Calculated properties

[BLYP] Ba2ZnSi2O7 (C2/c): ε_inf = 3.05
[SCAN] MnSn₂ (I4/mcm) (remark: in its own antiferromagnetic order): net spin moment = 0.00 μ_B/atom
[r2SCANh] PbTaSe₂ (P6̄m2): lattice constant a = 3.456 angstrom, length of lattice vector c = 9.402 angstrom [observed: a = 3.44, c = 9.35 Å (diffraction)]
[vdW-DF-cx] MnP-type NiSi (Pnma): effective isotropic shear modulus μ = 84.3 GPa, isotropic modulus of elasticity E = 218 GPa, isotropic Poisson ratio ν = 0.296, C11 = 282 GPa, C12 = 175 GPa, C13 = 100 GPa [observed: NiSi (Pnma): Young's modulus = 132 GPa (average for polycrystalline thin film)]
[LAK] Cs₂ZnGe₃Se₈ (P2₁2₁2₁): average volume per atom = 32.5 Å3/atom [observed: volume = 30.14 Å³/atom (293 K, diffraction)]
[r2SCAN+D4] EuB₆ (Pm3̄m): ΔEf = -0.56 eV atom⁻¹
[B3LYP] wolframite-type MgWO₄ (remark: the highest of several in any direction): longitudinal-optical (LO) phonon frequency at the Brillouin zone center = 921 1/cm
[r2SCAN] antifluorite Be2B (Fm-3m): average volume per atom = 8.0 Å3/atom [observed: volume = 8.49 Å³/atom (diffraction)]